DFT results

| compound | symmetry | method | remark | calculated band gap [eV] | lab value |
|---|---|---|---|---|---|
| BiK3O3 | I-43m | DFT-HSE06 | - | 4.08 | - |
| N2O6Ra | Pnma | DFT-HSE06 | - | 5.27 | - |
| RaAgBiTe3 | Cmcm | r2SCANh | - | 1.76 | - |
| NbAsO4 | Pnma | DFT-HSE06 | - | 3.65 | - |
| Ge4O12PbTi | P-31m | DFT-HSE06 | - | 2.87 | - |
| Bi2Ge2S7 | P1 | DFT-HSE06 | - | 2.63 | - |
| S16Se13Sn2W8 | P-1 | G0W0 with spin-orbit coupling | - | 1.11 | - |
| PbLa3Mo6O24 | P1 | r2SCANh | - | 2.33 | - |
| GaO12Ti3Tl9 | P1 | HSEsol | - | 2.22 | - |
| calcite-type InBO3 | R-3c | DFT-HSE06 | - | 4.70 | band gap = 5.3 eV (calcite type, powder) |
| O4WY | P-1 | DFT-HSE06 | - | 2.13 | - |
| Mg3BeS4 | I-42m | DFT-HSE06 | - | 4.51 | - |
| KNbTe2 | P21/m | r2SCAN+rVV10 | - | 0.00 | - |
| AlB6Ga5O18 | P-3 | DD-r2SCANH with spin-orbit coupling | - | 8.13 | - |
| CsNb4S4Ta10W12 | P4/mmm | DFT-r2SCAN | - | 0.00 | - |
| Ba5F36GeK5Li5Tl2Zn6 | Cm | DFT-HSE06 | - | 4.88 | - |
| AsCs4NbS3 | P1 | HSE06+D3 | - | 2.51 | - |
| I3LiTh2 | I4/mmm | DFT-HSE06 | - | 0.00 | - |
| KS5Sc3 | Pnma | r2SCAN+rVV10 | - | 1.44 | - |
| GaIrTm | Pnma | DFT-r2SCAN | 4f levels left out | 0.00 | - |
| Li4MgN6Zr3 | P3m1 | DFT-HSE06 | - | 0.35 | - |
| K7BaSbTe3 | Immm | DFT-HSE06 | - | 1.61 | - |
| alpha-PbO2-type O2Sn | - | DD-r2SCANH with spin-orbit coupling | - | 4.20 | O2Sn (Pbcn): band gap = 3.74 eV (film, optical transmission) |
| MgMn5O6 | P2_1 | r2SCANh | - | 1.85 | - |